Simulation summary

[BEEF-vdW] Y₃Sc₅S₈ (R3̄m): D(E) averaged from about 0.4 eV below to about 0.4 eV above E_F = 0.546 states/eV per atom
[MACE-MPA-0 (machine-learned potential)] CrMn₂Co (Fm3̄m), Zn substituting for Co, 1-in-8 replacement: substitution energy E_sub = 0.52 eV
[PBEsol] Ga₅PAs₄ (Imm2): theoretical smallest direct gap = 0.664 eV [observed: Ga5PAs4 (alloy, F-43m): band gap 1.62 eV (300 K)]
[r2SCAN] Nb2Pd (Fmmm), (100) surface, 7.2 Å film: D(E) averaged from about 0.2 eV below to about 0.2 eV above E_F = 0.931 states/eV per atom